Calculated properties

PtIr₂Nb (P4/mmm, no. 123) was studied in MACE-MPA-0 (machine-learned potential), where its average volume per atom equals 15.4 Å3/atom. NaZrO3 (C2/m) was studied in r²SCAN+D3(BJ), where its average volume per atom equals 13.1 Å3/atom. CuRuLaB₂ (I4̄m2, no. 119) was studied in mBEEF, where its average volume per atom equals 14.4 Å3/atom. Si₄C₃Ge (Pmm2, no. 25) (P = 12 GPa) was studied in LDA, where its average volume per atom equals 11.4 Å3/atom. In the lab, AlCl3 (C2/m) at ambient pressure shows a volume of 22.09 Å³/atom (diffraction). AlCl₃ (R3̄, no. 148) (P = 4.5 GPa) was studied in CHGNet 0.3.0+D3(BJ) (machine-learned potential), where its average volume per atom equals 19.1 Å3/atom. Pb₂TeCl₂ (P3̄m1, no. 164) was studied in r2SCAN, where its average volume per atom equals 31.7 Å3/atom. TaAl₂C₃ (P3̄m1, no. 164) (+2% (101̄0) biaxial strain) was studied in PBEsol, where its average volume per atom equals 10.4 Å3/atom. ZnCd₄S₂Se₃ (Imm2, no. 44) was studied in r2SCAN, where its average volume per atom equals 26.1 Å3/atom. Within r2SCAN, PtNi₃As₈ (R3̄, no. 148) is found to have an average volume per atom of 16.4 Å3/atom. Ti₂SiAsTe₂ (P4̄m2, no. 115) was studied in r²SCAN+D3(BJ), where its average volume per atom equals 20.7 Å3/atom. Within HSE06, Zn₅S₃SeTe (R3m, no. 160) (+1.5% (101̄0) biaxial strain) is found to have an average volume per atom of 22.7 Å3/atom. Li2SrSnTe3Se (Cm) was studied in LDA, where its average volume per atom equals 28.1 Å3/atom. AlFeMnW (F4̄3m, no. 216) (+1% (001) biaxial strain) was studied in BEEF-vdW, where its average volume per atom equals 12.8 Å3/atom. Within HSE06, BiSnHgAs (I2₁2₁2₁, no. 24) is found to have an average volume per atom of 33.0 Å3/atom. Within PBEsol, Al₂GaB₂P₅ (R3m, no. 160) is found to have an average volume per atom of 16.7 Å3/atom. KNaAg2C4N4 (P2/m) was studied in GAM, where its average volume per atom equals 21.9 Å3/atom.